tetragonal BaSrO2 (P4/mmm), at p = 6 GPa / AM05 / theoretical smallest direct gap: 1.912 eV
trigonal Ga2AlN3 (P3m1), (0001) plane strained biaxially by +1% / HSEsol / theoretical smallest direct gap: 3.526 eV; vs observed: Ga2AlN3 (alloy, P63mc): band gap = 4.09 eV (film, photoluminescence peak)
rhombohedral InGaAl2O6 (R3) / HSE06@PBE / theoretical smallest direct gap: 4.798 eV
Hf2ZrTiS8 (P-42m) / HSE06 / theoretical smallest direct gap: 1.535 eV
orthorhombic Ga3InP3Sb (Pmm2) / r2SCAN / theoretical smallest direct gap: 0.509 eV
ZrTi3O8 (C2/m), -1% biaxial strain in the (001) plane / GFN1-xTB (tight binding) / theoretical smallest direct gap: 1.520 eV
HfO2 (P42/nmc), +1.6% uniaxial strain along [100], other dimensions held / GW (G0W0@PBE) / theoretical smallest direct gap: 6.161 eV; vs observed: unstrained HfO2 (phase not stated): smallest direct gap = 5.9 eV
sinoite (Si2N2O), uniaxial strain ε = +2% along [100] / BLYP+D3 / theoretical smallest direct gap: 4.892 eV
rhombohedral BiScO3 (R3c), at p = 5 GPa / HSE03 / theoretical smallest direct gap: 3.986 eV
hexagonal PbBeSSe (P63mc) / HSE06@PBE / theoretical smallest direct gap: 2.327 eV
rutile SnO2 (P42/mnm), +3% uniaxial strain along [001], other dimensions held / PBE / theoretical smallest direct gap: 0.224 eV; vs observed: unstrained SnO2 (rutile, P42/mnm): band gap = 3.59 eV (direct forbidden)
monoclinic Sc4InYN6 (Cm) / PBEsol / theoretical smallest direct gap: 1.079 eV